Simulation summary

1. 10H-SiC [P3m1], +2% uniaxial strain along [1-100], other dimensions held: RPBE+D3 computed direct band gap 3.132 eV; vs measured: unstrained SiC (cubic, F-43m): smallest direct gap = 6.0 eV (300 K)
2. YScInN3 [P3m1]: GW (G₀W₀@PBE) computed direct band gap 2.948 eV
3. Bi2S3, atomically thin sheet, -2% biaxial strain in its plane: HSE06 computed direct band gap 2.406 eV
4. Cd5S3Se2 [R3m], -0.75% uniaxial strain along [0001]: PBE+D4 computed direct band gap 0.666 eV
5. Na2PtCl6 [Fm-3m]: TASK computed direct band gap 2.232 eV
6. TiRuTe [F-43m]: GW (G₀W₀@PBE) computed direct band gap 1.375 eV
7. In3GaSe3S [P3m1]: HSE06@PBE computed direct band gap 1.147 eV
8. GaBAsP [R3m], +1.5% uniaxial strain along [1-100], other dimensions held: HSE06@PBE computed direct band gap 1.841 eV
9. anatase-type ZrO2 [I41/amd], -0.75% uniaxial strain along [001]: PBE0@PBE computed direct band gap 6.823 eV; vs measured: unstrained ZrO2 (monoclinic, P21/c): smallest direct gap = 5.3 eV (electron energy loss spectroscopy)
10. Li5TiP3 [C2/c]: rSCAN computed direct band gap 1.015 eV
11. 2H-WTe2: B3PW91 computed direct band gap 1.881 eV
12. Sb2STe2 [R3m]: HSE06@PBE computed direct band gap 0.645 eV
13. KCu3O2 [R-3m]: HSE06 computed direct band gap 3.015 eV
14. TaVO5 [Pmm2], +4.5% shear strain between [010] and [001]: r²SCAN computed direct band gap 1.523 eV
15. Cd4S3Se [Pmm2], +1.6% biaxial strain in the (001) plane, other dimensions held: PBEsol0 computed direct band gap 2.121 eV
16. rock-salt BaS, +1.5% biaxial strain in the (001) plane, other dimensions held: GW (G₀W₀@LDA) computed direct band gap 3.751 eV; vs measured: unstrained BaS (NaCl structure, Fm-3m): smallest direct gap = 3.94 eV (2 K, at X)
17. AlN [P6_3/mmc], started as NiAs type: PBEsol computed direct band gap 4.971 eV; vs measured: AlN (F-43m): smallest direct gap = 5.93 eV (film, spectroscopic ellipsometry)
18. BaFe2TiO6 [R3], +1% uniaxial strain along [0001]: r²SCAN computed direct band gap 1.496 eV
19. hexagonal WO3 [P6/mmm]: HSE06 computed direct band gap 2.473 eV; vs measured: WO3 (P21/c): smallest direct gap = 3.5 eV (direct optical gap, photoelectrochemical)
20. ZrSiO4 [F-43m]: PBE computed direct band gap 4.914 eV
21. Pb2TiSnO6 [Amm2]: PBE0 computed direct band gap 4.126 eV
22. Y2O2Te [I4/mmm]: HSE06@PBE computed direct band gap 3.131 eV
23. Nb2O5 [P2/m], -3% uniaxial strain along [010]: HSE06@PBE computed direct band gap 4.437 eV; vs measured: unstrained Nb2O5 (orthorhombic T-phase, Pbam): band gap = 3.42 eV (powder, UV-vis spectroscopy)
24. MgSiO3 ilmenite, +3% biaxial strain in the (0001) plane: PBE+D3 computed direct band gap 5.436 eV; vs measured: unstrained MgSiO3 (enstatite, Pbca): band gap = 8.8 eV (300 K, normal-incidence specular reflectance)